{"compound": "La2 Sn1 Zn1", "space_group": "P4/mmm", "method": "DFT (r2SCAN)", "Sn 5s orbital occupancy per atom": 1.4, "barycentre of the filled part of the Sn 5s band referenced to the Fermi energy [eV]": -7.20, "Sn 5p orbital occupancy per atom": 2.9, "barycentre of the filled part of the Sn 5p band referenced to the Fermi energy [eV]": -1.80}
{"compound": "FeSiO3", "space_group": "C2/c", "method": "r2SCAN+U", "rigidity modulus [GPa]": 39.7, "Young's modulus of elasticity [GPa]": 103, "Poisson coefficient": 0.29, "crystal density [g/cm³]": 3.93, "incompressibility K [GPa]": 53.2, "universal anisotropy": 5.0, "experiment": "bulk modulus = 113 GPa (clinoferrosilite, C2/c, single crystal, isothermal, third-order Birch-Murnaghan fit, high-pressure phase extrapolated to zero pressure, high-pressure single-crystal XRD); FeSiO3 (ferrosilite, Pbca): shear modulus = 54 GPa; FeSiO3 (ferrosilite, orthorhombic, Pbca): density = 3.96 g/cm³; FeSiO3 (Pbca): Poisson's ratio = 0.28 (295 K, Voigt-Reuss-Hill average of measured elastic constants)"}
{"compound": "In3 Mg3 Ni1 Pt2", "space_group": "P-62m", "method": "DFT (r2SCAN)", "hyperbolic spectral bandwidth Δ(ħω) [eV]": 0.00, "average interband ε₂ between 800 and 2500 nm": 46}
{"compound": "MnSnO3", "space_group": "Pnma", "method": "r2SCAN+U", "minimum Sn–O interatomic distance [Å]": 2.05, "minimum Mn–O interatomic distance [Å]": 2.13}